Simulation summary

According to GW (G0W0@r2SCAN), C14H16Ag2N6O8 (space group P-1) (at p = 2 GPa) has a computed band-gap energy of 4.80 eV.
At the PBEsol+DMFT level, Pt2AgCo3Sb6 (space group R-3) shows a maximum long-time d-shell magnetic moment in the paramagnetic phase of 0.187 μB, a maximum instantaneous local moment of a d shell of 1.355 μB and a quasi-particle mass in units of the bare band mass of 1.230.
As measured, LiGaSe2 (Pna21) has a volume of 22.98 Å³/atom (diffraction). According to r2SCAN+D3(BJ), LiGaSe2 (space group P4/nmm) (Pccm order with 0% unlike pairs) has a volume per atom of 19.5 Å^3/atom.
At the r2SCAN level, cadmium silicon diphosphide (space group I-42d) (biaxially strained by +1.5% in the (001) plane, cell otherwise fixed) shows an electron band mass of 0.35 m_0.